Calculated properties

## orthorhombic Zr-Ni-In compound Zr₂Ni₂In(100) surface (#65), t_film = 7.8 Å
HSE06 hybrid DFT results
theoretical band gap: 0.00 eV

## monoclinic Eu-Zn-In compound Eu₂ZnIn₃ (#8)
DFT (PBEsol) results
theoretical band gap: 0.00 eV

## monoclinic lutetium vanadium oxide Lu₂V₃O₈ (#12)
DFT (PBEsol) results
theoretical band gap: 0.00 eV

## monoclinic Ti₄CO₅(100) surface (#12), t_film = 6.1 Å
OFR2 results
theoretical band gap: 0.00 eV

## rhombohedral Mg-Ni-Ga compound MgNi₆Ga₈ (#148)
HSE06 hybrid DFT results
theoretical band gap: 0.00 eV

## Al4Se5S (Cm)
HSE06 hybrid DFT results
theoretical band gap: 2.88 eV

## orthorhombic Ag-In compound AgIn₅ (#65)
HSE06 hybrid DFT results
theoretical band gap: 0.00 eV

## Ruddlesden-Popper Sr₂TiO₄(100) surface (#139), t_film = 9.7 Å
HISS results
theoretical band gap: 4.02 eV
measured: bulk Sr2TiO4 (I4/mmm): band gap = 3.25 eV (powder, photoelectrochemical photocurrent spectrum)